Compound  Space group  System  expt.  Method  Remark  Result
InAl2Sb3  P3m1  -  -  DFT (PBE)  -  calculated widest gap near the Fermi level 0.523 eV; calculated gap between filled and empty levels 0.523 eV
orthorhombic chromium monoboride  -  (001) slab, film 11.6 angstroms in thickness  -  r2SCAN meta-GGA  -  density of states within about 0.2 eV of the Fermi level 0.593 states/eV per atom; spin polarisation near the Fermi level 6.15 %; largest spin moment on one atom 1.930 μB
D03 TaW3  -  (110) slab, film 6.7 angstroms in thickness  -  DFT-LDA  -  surface energy 3.6 J/m2
WNb3O8  Pmmm  -  -  MACE-MPA-0 (machine-learned potential)  -  bulk modulus 201 GPa
Ge2Si  P3m1  arsenic dopant on a silicon site (AsSi) (site 3 of 4), on 1 of 12 sublattice sites  -  r2SCAN meta-GGA  doubtful: it includes the strain energy of another functional's geometry  substitution energy 0.7 eV
VMn  Pm-3m  neutral V vacancy, 32-atom cell, Mn-rich  -  DFT (PBEsol)  doubtful: it includes the strain energy of another functional's geometry  formation energy 3.4 eV
α-silicon nitride  -  -  optical gap = 5.6 eV (powder, diffuse reflectance edge)  DFT (PBE)  -  calculated widest gap near the Fermi level 4.656 eV; calculated gap between filled and empty levels 4.656 eV
Hf4ZnSn  C2/m  (010) slab, film 5.4 angstroms in thickness  -  DFT (PBE)  -  work function 3.6 eV
NbCd3  Pm-3m  (111) slab, film 9.8 angstroms in thickness  -  DFT (PBEsol)  -  work function 4.2 eV
LiAgTaNbTe6  Cm  -  -  DFT (PBEsol)  -  density of states within about 0.4 eV of the Fermi level 0.258 states/eV per atom; energy of mixing from LiAgTa2Te6 and LiAgNb2Te6 in the C2/m structure -0.288 meV/atom
In3NAs2  P3m1  neutral indium vacancy defect (VIn) (next to 4 As), supercell of 24 atoms  -  DFT-LDA  -  mean outward shift of the defect site's first shell of neighbours -0.479 Å; largest shift of a host atom 0.507 Å
Ca4Zr4S7O5  P1  -  -  DFT (PBE)  -  mean distance from S to its 3 nearest neighbours 2.676 Å
Ga5AlAs6  R3  carbon dopant on an arsenic site (CAs) (site 4 of 4), on 1 of 12 sublattice sites  -  DFT (PBEsol)  -  lattice constant a 6.772 Å; lattice constant c 19.53 Å; mean distance from the doped site to its 4 nearest neighbours 2.012 Å; change in volume per atom -5.236 %
ThRu3B2  P6/mmm  -  -  r2SCAN meta-GGA  -  density of states within about 0.4 eV of the Fermi level 0.633 states/eV per atom; shear modulus (Hill average) 109.8 GPa; Young's modulus (Hill average) 286.0 GPa; elastic constant C11 421.0 GPa; elastic constant C12 178.8 GPa; elastic constant C13 144.5 GPa
Mg5Cd2Se7  Immm  -  -  DFT (PBEsol)  -  formation energy -1.0 eV/atom
CsSrBr2Cl  Pm  -  -  PET-MAD-S 1.6 (machine-learned potential)  -  elastic Debye temperature 152.5 K
TaNbC  P3m1  -  -  DFT (PBEsol)  -  formation energy -0.6 eV/atom
ordered PbTe0.5S0.5  P4/mmm  -  -  HSE06 hybrid DFT  doubtful: it includes the strain energy of another functional's geometry  energy of mixing from PbS and PbTe in the Fm-3m structure 93.70 meV/atom
ordered CuInS0.5Se1.5  C2  -  -  DFT-LDA  -  shear modulus (Hill average) 24.00 GPa; Young's modulus (Hill average) 64.85 GPa
Hf3Zr2S10  C2/m  -  -  MACE-MPA-0+D3(BJ) (machine-learned potential)  without LO-TO splitting  highest zone-center phonon frequency 332 cm-1
Hf3NbN4  Pm-3m  O substituting for N (next to 6 Hf), 1 in 16  -  DFT-LDA  doubtful: it includes the strain energy of another functional's geometry  substitution energy -1.1 eV
Ga2Al2GeO8  Cm  neutral O vacancy (site 4 of 8), 26-atom cell  -  DFT (PBEsol)  -  mean outward shift of the defect site's first shell of neighbours -0.069 Å; largest shift of a host atom 0.436 Å
GaAl2As3  P3m1  -  -  mBJ  -  calculated widest gap near the Fermi level 1.983 eV; calculated gap between filled and empty levels 1.983 eV
tin monoxide  Pmn21  2D sheet, 3-layer-thick film  bulk SnO (P4/nmm): smallest direct gap = 2.27 eV  HSE06@PBE  -  calculated smallest direct gap 2.856 eV